DFT results

Compound & Space group & Case & lab value & Method & Volume [Å³/atom] \\
\hline
Cu2SnPS4F & P21/c & no spin & - & r2SCAN+rVV10 & 19 \\
Ti$_3$N & P6$_2$22, no. 180 & - & - & DFT (r2SCAN) & 14 \\
Hf$_5$C$_2$ & R-3m, no. 166 & - & - & DFT (r2SCAN) & 17 \\
ferrous sulfide & P4$_2$/mnm, no. 136 & - & FeS (P-62c): volume 15.10 Å³/atom (diffraction) & r2SCAN+rVV10 & 19 \\